crystal, space group, case, functional, result, observed
scandium ruthenium germanide ScRuGe, P-62m, -, DFT-PBEsol, N(E) within ~0.2 eV of EF 0.298 states/eV per atom, -
epsilon-GaSe, -, "freestanding sheet, 2 layers", MS2, computed Eg 1.9 eV, "GaSe (trilayer, P-6m2): band gap 2.3 eV (few layers, film, 3 layers, scanning tunnelling spectroscopy)"